First-principles data

Task: estimate the HSE06 result for the Pt-Pd compound PtPd₃ [Cmmm].
Answer: density of electronic states g(E) within roughly 0.2 eV on either side of the Fermi level 1.374 states/eV per atom and mean Fermi velocity ⟨vF⟩ 3.286 10⁵ m/s

Task: estimate the MS0 result for LaInAlGe2 [P3m1] (on the lattice of SrInAlGe2).
Answer: density of electronic states g(E) within roughly 0.2 eV on either side of the Fermi level 0.441 states/eV per atom

Q: What does r2SCAN+D4 give for the Au-Mg-Zn compound AuMg₃Zn₂ [Amm2]?
A: The density of electronic states g(E) within roughly 0.2 eV on either side of the Fermi level is 0.221 states/eV per atom.

Task: estimate the SCAN result for PdLiIn2 [Fm-3m].
Answer: density of electronic states g(E) within roughly 0.2 eV on either side of the Fermi level 0.221 states/eV per atom and mean Fermi velocity ⟨vF⟩ 12.11 10⁵ m/s

Task: estimate the WC result for the scandium oxide Sc₆O [P3̄1m] (at 1 GPa).
Answer: density of electronic states g(E) within roughly 0.2 eV on either side of the Fermi level 1.524 states/eV per atom

Task: estimate the HSE06 result for CaMg2Ga4 [I4/mmm] (remark: doubtful: the k-mesh, or the interpolation on it, may be too coarse).
Answer: density of electronic states g(E) within roughly 0.2 eV on either side of the Fermi level 0.365 states/eV per atom

Task: estimate the LAK result for the Rh-Li-Cu compound RhLiCu₄ [F4̄3m].
Answer: density of electronic states g(E) within roughly 0.2 eV on either side of the Fermi level 0.377 states/eV per atom

Q: What does LDA give for the Fe-Pd-Cu compound Fe₂Pd₃Cu [P4/mmm]?
A: The density of electronic states g(E) within roughly 0.2 eV on either side of the Fermi level is 0.711 states/eV per atom, the spin polarisation of the electronic states near the Fermi level is -56.48 % and the maximum site-projected spin moment is 3.115 μB.

Task: estimate the LDA result for the sodium nickel oxide NaNiO₂ [P2₁/c].
Answer: density of electronic states g(E) within roughly 0.2 eV on either side of the Fermi level 0.310 states/eV per atom, spin polarisation of the electronic states near the Fermi level 68.95 % and maximum site-projected spin moment 0.672 μB
Experiment gives NaNiO2 (monoclinic Jahn-Teller distorted layered structure, C2/m) an ordered moment of 1 μB (powder, for Ni, neutron diffraction).

Q: What does LDA give for the V-Zn compound VZn₅ [P2/m] (on the lattice of ZrZn5)?
A: The density of electronic states g(E) within roughly 0.2 eV on either side of the Fermi level is 0.461 states/eV per atom.

Task: estimate the SCAN+rVV10 result for ordered In₀.₅Ga₀.₅S [I4/mcm] (on the lattice of InAlS2).
Answer: density of electronic states g(E) within roughly 0.2 eV on either side of the Fermi level 0.046 states/eV per atom

Task: estimate the LAK result for the Pd-Au-Al compound Pd₂AuAl [P4/mmm].
Answer: density of electronic states g(E) within roughly 0.2 eV on either side of the Fermi level 0.309 states/eV per atom and mean Fermi velocity ⟨vF⟩ 8.477 10⁵ m/s

Task: estimate the vdW-DF3-opt2 result for ordered Zr₀.₅Ti₀.₂₅Hf₀.₂₅N [P3m1].
Answer: density of electronic states g(E) within roughly 0.2 eV on either side of the Fermi level 0.292 states/eV per atom

Q: What does LDA give for the Mg-In compound MgIn₂ [C2/c]?
A: The density of electronic states g(E) within roughly 0.2 eV on either side of the Fermi level is 0.437 states/eV per atom.

Task: estimate the WC result for the Nb-Ru compound NbRu₅ [P6̄2m].
Answer: density of electronic states g(E) within roughly 0.2 eV on either side of the Fermi level 1.015 states/eV per atom

Task: estimate the PBEsol result for MnCu2Al Heusler alloy [Fm-3m].
Answer: density of electronic states g(E) within roughly 0.2 eV on either side of the Fermi level 0.340 states/eV per atom, mean Fermi velocity ⟨vF⟩ 7.346 10⁵ m/s, spin polarisation of the electronic states near the Fermi level -1.03 % and maximum site-projected spin moment 3.321 μB
When MnCu2Al (Fm-3m) is measured, the ordered moment is 3.7 μB (for Mn, 77 K, neutron diffraction).

Q: What does LDA give for La₂Pd₂PBiO₂ [P4mm]?
A: The density of electronic states g(E) within roughly 0.2 eV on either side of the Fermi level is 0.510 states/eV per atom.

Q: What does HSE06 give for the Y-Ni-Ga-Al compound YNiGa₂Al₄ [P4/mmm]?
A: The density of electronic states g(E) within roughly 0.2 eV on either side of the Fermi level is 0.153 states/eV per atom.

Q: What does r2SCAN give for BaSrPdAg [Amm2] (+2% biaxial strain in the (001) plane)?
A: The density of electronic states g(E) within roughly 0.2 eV on either side of the Fermi level is 0.511 states/eV per atom, the mean Fermi velocity ⟨vF⟩ is 4.878 10⁵ m/s, the strain energy Es is 3.799 meV/atom and the mean biaxial stress (tension positive) is 0.949 GPa.

Task: estimate the r2SCAN result for the W-Cu compound WCu₅ [R32] (remark: doubtful: the cells may be in different spin or electronic states, so their differences needn't come from the stated change).
Answer: density of electronic states g(E) within roughly 0.2 eV on either side of the Fermi level 0.500 states/eV per atom, Drude ħω_p (rms average over x, y and z) 2.318 eV, ωp (basal plane) 2.270 eV, free-carrier plasma energy in the c direction 2.410 eV, directionally averaged resistivity–mean free path product 27.95 10⁻¹⁶ Ω m² and basal-plane ρλ 30.16 10⁻¹⁶ Ω m²

Task: estimate the LDA result for Hf2Mn3Ga [R-3m] (-0.5% biaxial strain in the (0001) plane).
Answer: density of electronic states g(E) within roughly 0.2 eV on either side of the Fermi level 0.981 states/eV per atom, strain energy Es 0.910 meV/atom and mean biaxial stress (tension positive) -1.973 GPa

Q: What does LDA give for the Hf-Zr-Li-Zn compound HfZrLiZn [P4mm]?
A: The density of electronic states g(E) within roughly 0.2 eV on either side of the Fermi level is 0.966 states/eV per atom and the mean Fermi velocity ⟨vF⟩ is 2.409 10⁵ m/s.

Task: estimate the r2SCAN+SOC result for the Hf-Zr-In compound HfZrIn [P4/nmm] (-3.6% biaxial strain in the (110) plane, other dimensions held).
Answer: density of electronic states g(E) within roughly 0.2 eV on either side of the Fermi level 0.781 states/eV per atom

Task: estimate the HSE06 result for the calcium cadmium silicide Ca₂CdSi [Fm3̄m].
Answer: density of electronic states g(E) within roughly 0.2 eV on either side of the Fermi level 0.199 states/eV per atom, mean Fermi velocity ⟨vF⟩ 4.415 10⁵ m/s, Voigt–Reuss–Hill shear modulus 28.26 GPa, Young's modulus E in the Hill approximation 68.63 GPa, C11 69.72 GPa and C12 25.21 GPa